DFT results

Compound & Symmetry & Case & Method & Remark & Result & lab value \\
\hline
Hf3SnS8 & P2/m, No. 10 & substitutional vanadium on the Hf site (site 1 of 2), 1 in 6 & HSE06+D3(BJ) & - & theoretical widest gap near the Fermi level 0.873 eV; theoretical gap between filled and empty levels 0.873 eV; net spin moment of the cell 1 μB; largest spin moment on one atom 1.016 μB & - \\
H2MnAsO5 & C2/c, No. 15 & neutral O vacancy (VO) (next to 1 As and 1 Mn), 36-atom cell & HSE06 & not the ground state & theoretical widest gap near the Fermi level 2.137 eV; theoretical gap between filled and empty levels 2.137 eV; net spin moment of the cell 16 μB; largest spin moment on one atom 3.489 μB & - \\
AlH3 & Cmcm & - & TPSSh & - & theoretical widest gap near the Fermi level 4.448 eV; theoretical gap between filled and empty levels 4.448 eV & AlH3 (R-3c): optical gap = 3.72 eV (powder, UV-vis diffuse reflectance absorption edge) \\
Mg4SnSiO8 & P3m1, No. 156 & neutral O vacancy (VO) (site 4 of 4), 42-atom cell & HSE06 & - & theoretical widest gap near the Fermi level 3.410 eV; theoretical gap between filled and empty levels 3.410 eV & - \\
Bi2Al4O9 & Pbam, No. 55 & substitutional Ti on the Bi site (TiBi), 1 in 4 & DD-PBE0 & - & theoretical widest gap near the Fermi level 3.373 eV; theoretical gap between filled and empty levels 3.373 eV; net spin moment of the cell 1 μB; largest spin moment on one atom 0.682 μB & - \\
Cs8SeCl5Br2 & P2/m, No. 10 & far pair & HSE06 & - & theoretical widest gap near the Fermi level 2.669 eV; theoretical gap between filled and empty levels 1.589 eV; net spin moment of the cell 2 μB; largest spin moment on one atom 0.876 μB; interaction energy of the pair (negative for attraction) -0.001 eV & - \\
tetragonal strontium titanium oxide & I4/mcm, No. 140 & substitutional Re on the Ti site (ReTi), 1 in 8 & r2SCAN & - & theoretical widest gap near the Fermi level 1.272 eV; theoretical gap between filled and empty levels 0.427 eV & undoped SrTiO3 (I4/mcm): band gap = 3.2 eV (single crystal, 4.2 K, spectroscopic ellipsometry) \\
Na3AsSe3 & R3c & Ge substituting for As, 1 in 4 & r2SCAN & - & theoretical widest gap near the Fermi level 0.783 eV; theoretical gap between filled and empty levels 0.683 eV & - \\
ScBi2SbSe6 & - & sheet & HISS & - & theoretical widest gap near the Fermi level 1.552 eV; theoretical gap between filled and empty levels 1.552 eV & - \\
beta-magnesium molybdate & - & substitutional P on the O site (PO) (site 1 of 5), 1 in 32 & RS-DDH & doubtful & theoretical widest gap near the Fermi level 2.856 eV & undoped MgMoO4 (C2/m): band gap = 4.97 eV (single crystal, optical absorption edge) \\
MgPbSSe & P2/m & neutral Mg-on-Pb antisite (next to 2 S and 4 Se), 32-atom cell & B1WC & - & theoretical widest gap near the Fermi level 1.689 eV; theoretical gap between filled and empty levels 1.689 eV & - \\
copper diarsenate & C2/c, No. 15 & substitutional Cl on the O site (ClO) (site 1 of 4), 1 in 28 & HSE06 & not the ground state & theoretical widest gap near the Fermi level 2.819 eV; net spin moment of the cell 7 μB & - \\
InSiTe3 & P-31m, No. 162 & - & r2SCAN & - & theoretical widest gap near the Fermi level 0.642 eV; theoretical gap between filled and empty levels 0.642 eV & - \\
InGaAl4Sb6 & Pm, No. 6 & substitutional Hg on the In site (HgIn), 1 in 4 & r2SCAN+rVV10 & - & theoretical widest gap near the Fermi level 0.902 eV; theoretical gap between filled and empty levels 0.000 eV & - \\
lithium metaaluminate & I41/amd, No. 141 & - & BEEF-vdW & - & theoretical widest gap near the Fermi level 5.976 eV; theoretical gap between filled and empty levels 5.976 eV & - \\
scheelite calcium wolframate & - & substitutional Y on the Ca site (YCa), 25% Y & rSCAN & - & theoretical widest gap near the Fermi level 3.981 eV; theoretical gap between filled and empty levels 0.000 eV & - \\
Pb6CdTe7 & I4/mmm, No. 139 & substitutional Ag on the Pb site (AgPb) (site 2 of 3), 1 in 12 & HSE06 & doubtful & theoretical widest gap near the Fermi level 0.579 eV; net spin moment of the cell 0.499 μB; largest spin moment on one atom 0.059 μB & - \\
RbSnSe2S & P-1, No. 2 & substitutional P on the Se site (PSe) (5-fold site), 1 in 12 & LDA & - & theoretical widest gap near the Fermi level 0.382 eV; theoretical gap between filled and empty levels 0.382 eV & - \\
Sc2S2BrI & Pmm2, No. 25 & substitutional Cl on the Br site (ClBr), 1 in 4 & rVV10 & - & theoretical widest gap near the Fermi level 1.597 eV; theoretical gap between filled and empty levels 1.597 eV & - \\
α-TeO2 & P41212 & V substituting for Te, 1 in 8 & r2SCAN+SOC & - & theoretical widest gap near the Fermi level 1.419 eV; theoretical gap between filled and empty levels 0.969 eV & undoped TeO2 (P41212): optical gap = 3.5 eV \\
CaAgRhH6 & F-43m, No. 216 & - & B1WC & - & theoretical widest gap near the Fermi level 3.300 eV; theoretical gap between filled and empty levels 3.300 eV & - \\
titanium(II) chloride & Fmm2, No. 42 & - & HSE06+D3(BJ) & - & theoretical widest gap near the Fermi level 1.289 eV; theoretical gap between filled and empty levels 1.289 eV & - \\
ordered Ge0.5Si0.5O2 & Cmmm, No. 65 & substitutional As on the O site (AsO) (next to 2 Ge and 1 Si), 1 in 32 & HSE06 & - & theoretical widest gap near the Fermi level 2.122 eV; theoretical gap between filled and empty levels 2.122 eV; net spin moment of the cell 1 μB; largest spin moment on one atom 0.388 μB & - \\
La3AgSnS7 & P63, No. 173 & - & HSE06 & - & theoretical widest gap near the Fermi level 2.967 eV; theoretical gap between filled and empty levels 2.967 eV & - \\